DFT results

Within PBEsol, NbSn (P2₁3) is found to have a density of states within about 0.2 eV of the Fermi level of 0.504 states/eV per atom.
Within MS0, cesium pentafluoroaluminate (P4/mmm) is found to have a volume of 21 Å³/atom. In experiments on Cs2AlF5 (Pmn21), the volume is 19.29 Å³/atom (295 K, diffraction).
Cu2CdSnS2Te2 (Fmm2) (at 2 GPa) was studied in SG4, where its volume equals 24 Å³/atom.
Mg₂YSbO₆ (R3̄) was studied in LDA, where its hole mass (harmonic mean over directions) equals 1.934 m_e.
Within AM05, Na6AsPS8 (Pm) is found to have a formation energy of -0.8 eV/atom.
trirutile-type MgBi₂O₆ was studied in BEEF-vdW, where its lowest optical phonon at the zone centre (negative if imaginary) equals 65.39 cm⁻¹.
Cd₃BiClI₂ (Pm) was studied in PBEsol, where its volume equals 39 Å³/atom.
Within PBEsol, Ag4ZnCuAl2 (Cmmm) is found to have a lowest optical phonon at the zone centre (negative if imaginary) of 18.21 cm⁻¹.
AlInV₂O₈ (C2/m) was studied in LDA, where its formation energy equals -2.7 eV/atom.
RhPd₂Sn (P4/mmm) was studied in HSE06, where its formation energy equals -0.5 eV/atom.
LaYCuZn (P4mm) was studied in r2SCAN, where its formation energy equals -0.3 eV/atom.
ZrPb2 (Cmcm) was studied in r2SCAN, where its density equals 11.02 g/cm³, its mean distance to the nearest neighbour equals 3.096 Å, its lattice constant a equals 4.313 Å, its lattice constant b equals 16.15 Å, its lattice constant c equals 4.376 Å and its mean distance from the Pb site to its first shell of neighbours equals 3.147 Å.
Cd₄ZnSe₂Te₃ (R3m) was studied in HSE06, where its theoretical smallest direct gap equals 1.113 eV.
La₂FeAlO₆ (I4/m) (biaxially strained by -1.5% in the (001) plane) was studied in HSE06 (remark: not the ground state), where its volume equals 11 Å³/atom.
Au₂ZnSnSTe₃ (Cm) was studied in HSE06 (remark: doubtful), where its theoretical band gap equals 0.4 eV.
MgCdTe₂ (Cm) was studied in PBEsol, where its mean electronic relative permittivity equals 6.939 and its long-wavelength refractive index (mean over directions) equals 2.634.
Within MACE-MPA-0 (machine-learned potential), YGaCO (R3̄m) is found to have a shear modulus (Hill average) of 68.00 GPa, a Young's modulus (Hill average) of 174.4 GPa, an elastic constant C11 of 220.7 GPa, an elastic constant C12 of 70.53 GPa, an elastic constant C13 of 95.23 GPa and an elastic constant C33 of 242.6 GPa.
Within DD-RSH-CAM, germania (Cc) is found to have a theoretical band gap of 8.5 eV. In experiments on GeO2 (rutile, P42/mnm), the band gap is 4.68 eV.
Within DD-PBE0, Sr2CuO2Cl (R-3m) is found to have a theoretical band gap of 5.1 eV.
Within r2SCAN, LaLuCu₂O₂Se₂ (P4mm) (biaxially strained by -2% in the (100) plane) (remark: without LO-TO splitting) is found to have a highest zone-center phonon of 506 cm-1.
Hf₂GaC (R3̄m) (+0.75% axial strain in the [112̄0] direction) was studied in HISS, where its volume equals 16 Å³/atom.
In₂Ga₄AlN₇ (Imm2) was studied in r2SCAN (remark: doubtful), where its mean electronic relative permittivity equals 6.051 and its long-wavelength refractive index (mean over directions) equals 2.460.
Within PET-OMat-S (machine-learned potential), SnGe (P6̄m2) (+1.5% axial strain in the [0001] direction) is found to have a volume of 30 Å³/atom.
CsLi₂VO₄ (I4̄2m) was studied in MS2, where its electron effective mass equals 3.14 m_e.
NbNiAg (P6₃/mmc) was studied in r2SCAN, where its volume equals 15 Å³/atom.
Sc₄AlC₂Sb (P6̄m2) was studied in MACE-MPA-0 (machine-learned potential), where its volume equals 18 Å³/atom.
ZnPtAs (F4̄3m) was studied in N12, where its density of states within about 0.2 eV of the Fermi level equals 0.380 states/eV per atom, its mean Fermi velocity equals 7.770 10⁵ m/s, its Drude plasma energy (mean over directions) equals 6.160 eV and its resistivity times mean free path, ρλ (mean over directions) equals 10.91 10⁻¹⁶ Ω m².
MgCu₂GeSe₄ (I4̄2m) was studied in evGW0@r²SCAN, where its theoretical band gap equals 0.9 eV.
Within r2SCAN, InAl3AsP3 (R3m) is found to have a density of 3.376 g/cm³, a mean distance to the nearest neighbour of 2.404 Å, a lattice constant a of 3.982 Å, a lattice constant c of 39.08 Å and a mean distance from the P site to its 4 nearest neighbours of 2.439 Å.
Within HISS, Zr₅Ta (P6̄2m) (remark: doubtful: differences from other cells or methods may come from unequal k-meshes, smearings or other settings) is found to have a density of states within about 0.2 eV of the Fermi level of 0.887 states/eV per atom.
Within HSE06, Hg₂SiS₄ (I4̄2m) is found to have a theoretical smallest direct gap of 2.367 eV, a hole mass (harmonic mean over directions) of 0.664 m_e, a shear modulus (Hill average) of 16.08 GPa, a Young's modulus (Hill average) of 42.09 GPa, an elastic constant C11 of 48.38 GPa and an elastic constant C12 of 25.61 GPa.
PbCd2Se3 (P3m1) was studied in r2SCAN, where its density equals 5.775 g/cm³, its mean distance to the nearest neighbour equals 2.702 Å, its lattice constant a equals 4.367 Å, its lattice constant c equals 23.29 Å and its mean distance from the Pb site to its 4 nearest neighbours equals 2.960 Å.